Simulation summary

At the r2SCAN level, HgBe4TeSe3 [P3m1] shows a V/N of 20.3 Å³/atom.

According to r2SCAN, a PbLa2S4(112) slab [I-42d] has a surface energy per unit area of 0.57 J/m2.

At the HSE06 level, Ti2PoO6 [Pbcn] shows a total (electronic + ionic) dielectric constant of 147.6.

According to optB86b-vdW, Na2SO3 [P-3] has a calculated Eg of 4.91 eV.

According to r²SCAN, from the Fermi surface, AlB2 [I41/amd] has a mean plasma frequency of 7.85 eV.

According to r2SCAN, hcp Ru has a compression modulus of 340 GPa. Experimentally, it has a bulk modulus of 321 GPa (hexagonal).

According to Boltzmann equation in r²SCAN+U, Lu5Mo2O12 [C2] (temperature: 300) has an average frequency-normalised phonon broadening at room temperature at the r2SCAN+U level of 2.5 % and a wave-like tunneling fraction of the lattice thermal conductivity at room temperature from the Boltzmann transport equation with r2SCAN+U of 11.38 %.

According to r²SCAN+rVV10, a Ba8CuZnGa2N8(100) slab [C2/m] has a surface energy per unit area of 0.69 J/m2.

According to Boltzmann equation in the hybrid HSE06, theta-Al2O3 [C2/m] (temperature: 300, grain: 20) has a HSE06-BTE ⟨κl⟩ at room temperature of 36.61 W/(m K), a smallest principal value of the HSE06 BTE lattice thermal conductivity tensor at room temperature of 27.32 W/(m K), a highest-to-lowest directional ratio of lattice thermal conductivity κl at room temperature obtained by solving the BTE with HSE06 of 1.75, an avg. phonon linewidth/frequency (300 K, BTE, HSE06) of 0.74 %, a ratio of coherences' conductivity κC to total lattice thermal conductivity at room temperature (Boltzmann equation, HSE06) of 1.22 % and a directionally averaged HSE06 κL at room temperature with 20 nm grains of 12.7 W/(m K). In experiments on Al2O3 (α, R-3c), the thermal conductivity is 35 W/(m K) (ceramic, 273 K).

According to r2SCAN, calcite-type ScBO3 (temperature: 300) has a c-axis κ_lat at room temperature from first-principles Boltzmann transport (r²SCAN) of 17.13 W/(m K). When it is measured, the thermal conductivity is 23 W/(m K) (along c, 300 K, absolute steady-state longitudinal heat flow).

At the r2SCAN level, CaYZn4 [Immm] shows a shear modulus of 37 GPa and a Young's modulus of elasticity of 91 GPa.

At the r2SCAN level, Ir6Bi5S2 [R-3m] shows a theoretical density of 13.39 g cm⁻³, a formation energy with respect to competing phases of 293 meV/atom, a cohesive energy per atom of 4.51 eV per atom and a density of states at the Fermi energy of 0.43 per eV per atom.

According to r²SCAN, quasi-harmonic to first order, LaNbO4 [P21/c] has a direction-averaged linear expansion coefficient αL(300 K) computed with the r2SCAN functional of 7.7 ppm/K, a r²SCAN mean coefficient of linear thermal expansion (CLTE) between 300 and 1000 K of 8.6 ppm/K, a r2SCAN-calculated mean Grüneisen constant at room temperature of 1.21, an isochoric temperature derivative of pressure at room temperature from r2SCAN of 2.86 MPa/K, a linear thermal expansion coefficient along the a axis at room temperature (r2SCAN) of 9.7 ppm/K and an αb (300 K, r2SCAN) of 10.8 ppm/K. In experiments on LaNbO4 (monoclinic fergusonite-type, C2/c), the linear thermal expansion coefficient is 15 10⁻⁶/K (average below the monoclinic-tetragonal transition) and the linear thermal expansion coefficient is 17.3 10⁻⁶/K (average below the monoclinic-tetragonal transition).

At the r2SCAN level, CaCu2O4 [I41/a] shows a V/N of 10.9 Å³/atom.

At the PBEsol level, Ba3Pd2S [Cmmm] shows a ΔHf of -1.01 eV per atom.

At the r2SCAN level, M-YTaO4 (remark: without LO-TO splitting) shows a highest phonon wavenumber at q = 0 (without LO–TO splitting) of 820 1/cm. In experiments on it, the highest zone-centre phonon is 825 cm⁻¹ (powder, Raman at room temperature).

According to r2SCAN, a hexagonal BaTiO3(11-22) slab [P63/mmc] has a surface energy per unit area of 1.29 J/m2.

According to r²SCAN+rVV10, Al10As4S9 [R3] has a compression modulus of 47 GPa.

At the HSE06 level, TbB3O6 [C2] (remark: 4f levels left out) shows a calculated Eg of 6.73 eV.

According to r2SCAN, Dy6ZnTiO12 [Cm] has a compression modulus of 148 GPa.

At the PBEsol level, DyHgGa [P63mc] shows a ΔHf of -0.64 eV per atom.

At the perturbation theory (r²SCAN) level, Ag3TaSe4 [P-43m] (temperature: 900, bands: hse06, carriers: electrons, doping: 19) shows an electronic relative permittivity εel provided to AMSET of 5.2.

At the r2SCAN level, the (110) surface of LiMgBi [Cmmm] (remark: perhaps lowered by a distortion) shows a surface energy per unit area of 0.31 J/m2.

At the r²SCAN+U level, BaMn2V2O8 [R-3] shows a calculated Eg of 2.50 eV.

According to r²SCAN+rVV10, InBP2 [I-42d] has a calculated Eg of 0.99 eV.

According to r2SCAN, the (110) surface of Zr4Si7 [P-4m2] has a surface energy per unit area of 1.70 J/m2.

According to Boltzmann equation in PET-MAD, on a structure that the potential relaxed and DFT didn't, Ag2RhIrO4 [P-31m] (temperature: 300, grain: 50) has an orientationally averaged lattice thermal conductivity κ_lat with grain-boundary scattering (d = 50 nm, T = 300 K, ML potential, BTE) of 10.43 W/(m K).

According to derived from AMSET without the carriers' screening of phonons (r²SCAN's bands fitted to HSE06's, with spin-orbit coupling), and from the phonons' Boltzmann equation (r²SCAN+rVV10), BeTe [F-43m] (temperature: 300) has a figure of merit zT at 900 K and optimal electron doping, with κl scaled from its 300 K value of 0.14.

At the HSE06 level, KLuMg4S6 [R-3m] shows a V/N of 23.6 Å³/atom.

According to r2SCAN, the (10-10) surface of LuTaP2 [P63/mmc] has a work function of 3.55 eV.

According to r2SCAN, Ba3TeO6 [I4/m] has a magnetic moment of 0.00 μ_B/atom.

According to r²SCAN+rVV10, a CuInP2Se6(0001) slab [P-31c] has a surface energy per unit area of 0.15 J/m2.